Simulation summary

Calculations on cubic perovskite BaNbO₃ with r²SCAN+rVV10 yield a magnetic moment of 0.00 Bohr magnetons per atom.
With rev-vdW-DF2, we obtain for BeHfF₆ (space group P1) an E_form of -3.61 eV/atom.
Calculations on NaLiZnBr₄ (space group Pna2₁) with r²SCAN+rVV10 yield a shear modulus μ of 3.9 GPa and an elastic modulus (E) of 10.7 GPa.
In the lab, BaSi2 (Pnma) shows a linear thermal expansion coefficient of 8.4 10⁻⁶/K (300 to 1373 K). With PBEsol, quasi-harmonic to first order, we obtain for BaSi2 (space group R-3m) an average linear thermal expansion coefficient at 300 K (PBEsol) of 6.3 10⁻⁶/K, a mean linear CTE (300–1000 K, PBEsol) of 6.7 10⁻⁶/K, a Grüneisen γ (PBEsol, 300 K) of 0.66 and a PBEsol thermal pressure coefficient at 300 K of 0.95 MPa/K.
With vdW-DF3-opt2, we obtain for InMoS₂ (space group P6̄m2) a mean atomic volume of 20.2 Å³/atom.
Calculations on LiCa2C3H (space group P4/mbm) with r2SCAN yield a crystal density of 2.38 g cm⁻³, a signed distance to the hull of all other phases (positive above) of -44 meV atom⁻¹ and a cohesive energy per atom of 4.80 eV/atom.
With HSE06, we obtain for Ba₂H₃Br (space group P3̄m1) a calculated direct gap E_g^dir of 3.47 eV.
In the lab, Pd2Ga (Pnma) shows a volume of 14.43 Å³/atom (295 K, diffraction). Calculations on Pd₂Ga (space group Pnma) with r2SCAN yield a mean atomic volume of 14.6 Å³/atom.
With r2SCAN, we obtain for TlMo₂S₄ (space group P3̄m1) a mean atomic volume of 20.2 Å³/atom.
With r2SCAN, we obtain for AcAlSi₂ (space group P3̄m1) a magnetic moment of 0.00 Bohr magnetons per atom.
Calculations on RbFeH₃ (space group P6₃/mmc) with r2SCAN yield a majority-spin plasma frequency squared minus minority-spin plasma frequency squared of 1.1 eV².
With r2SCAN, we obtain for LiSr₂SbO (space group P4/mmm) a mean atomic volume of 23.3 Å³/atom.
With r2SCAN, we obtain for MgPd₅As (space group P4/mmm) a crystal density of 9.52 g cm⁻³, a signed distance to the hull of all other phases (positive above) of -58 meV atom⁻¹, a cohesive energy per atom of 4.11 eV/atom and a DOS at the Fermi level of 0.26 per eV per atom.
Calculations on Sn3O2(OH)2 (space group P-421c) with r²SCAN+rVV10 yield an E_form of -1.30 eV/atom.
With r²SCAN+rVV10, we obtain for NaLuOsH₆ (space group F4̄3m) a mean atomic volume of 9.1 Å³/atom.
With r²SCAN+rVV10, we obtain for P₃NS₃ (space group R3) a crystal density of 2.36 g cm⁻³ and a cohesive energy per atom of 3.64 eV/atom.